With HSE06@PBE, we obtain for the (110) surface plane of cubic GaAs (14.1 Å film) an ionization potential (IP) of 5.2 eV. Measurements on it find an ionisation energy of 5.47 eV ((110) face).
Calculations on the (112̄0) surface plane of GeSiCSn (space group P3m1, no. 156) (5.6 Å film) with PET-OMat-S (machine-learned potential) yield an E_surf of 0.9 J/m2.
Calculations on a neutral vacant Se site in Sn₂GeSe₆ (space group P3̄1m, no. 162) (27-atom cell) with r²SCAN+D3(BJ) yield a theoretical width of the largest electronic gap close to EF of 0.387 eV and a theoretical energy of the lowest unoccupied state relative to the highest occupied state of 0.000 eV.
With PBE+D3, we obtain for 18R-ZnS a theoretical width of the largest electronic gap close to EF of 2.232 eV and a theoretical energy of the lowest unoccupied state relative to the highest occupied state of 2.232 eV. Measurements on ZnS (zinc blende, F-43m) find a band gap of 3.7 eV.
With r2SCAN, we obtain for a neutral In vacancy (site 2 of 7) in In7P2As5 (space group R3m) (42-atom cell, from the pure elements) (remark: doubtful) an E_form of 4.0 eV.
With PBEsol, we obtain for ordered Ba₀.₅Ca₀.₅Mg₄Y (space group P3m1, no. 156) a density of states within about 0.4 eV of the Fermi energy of 0.892 states/eV per atom and a mixing enthalpy with respect to P6̄m2 CaMg₄Y and P6̄m2 BaMg₄Y of 2.352 meV/atom.
With PBE+D3(BJ), we obtain for a two-dimensional crystal of ordered Sb₂S₁.₅Se₁.₅ (space group Pm, no. 6) (1 layer) a cleaving energy of 0.6 J/m2.
Calculations on the (11-20) surface of hcp Hf (space group P63/mmc) (6.4 Å film) with PBE yield a mean nearest-neighbour distance of 3.014 angstrom, a film thickness t from the outermost nuclear positions of 4.501 angstrom and a shortest interatomic distance d_min of 3.014 angstrom.
Calculations on a neutral vacant P site in KSnP (space group P6₃mc, no. 186) (24-atom cell) with r2SCAN yield an average nearest-neighbor outward relaxation at the defect site of 0.158 angstrom and a largest atomic shift in the host crystal of 0.178 angstrom.
Calculations on BiSbNi₂ (space group P6̄m2, no. 187) with PBE yield a volume of 19 Å³ per atom.
Calculations on ε-FeSi (space group P213) with rev-vdW-DF2 (remark: doubtful: it includes the strain energy of another functional's geometry) yield a formation energy from the elements of -0.5 eV atom⁻¹. Experimentally, it has a formation enthalpy of -80.3 kJ/mol (298 K).
With PBE, we obtain for a (010) film of Ta2O5 (about 13 Å thick) an electron affinity χ of 4.5 eV.
Calculations on the (101̄0) surface plane of Re₃Co (space group P6₃/mmc, no. 194) (13.8 Å film) with PET-OMat-S (machine-learned potential) yield an E_surf of 3.2 J/m2.
Calculations on the (110) surface of fluorite-type ScH2 (space group Fm-3m) (6.7 Å film) with PBEsol yield a density of states within about 0.2 eV of the Fermi energy of 0.277 states/eV per atom.
With HSE06@PBE, we obtain for a neutral Se-on-S antisite in a sheet of WSSe (under -1% of biaxial strain in its plane, 36-atom cell) a theoretical width of the largest electronic gap close to EF of 2.265 eV and a theoretical energy of the lowest unoccupied state relative to the highest occupied state of 2.265 eV.
With HSE06@PBE, we obtain for a two-dimensional crystal of alpha-GeSe (2 layers) an electron affinity χ of 3.3 eV. As measured, GeSe (Pnma) has an electron affinity of 4.27 eV (ionisation energy less the band gap).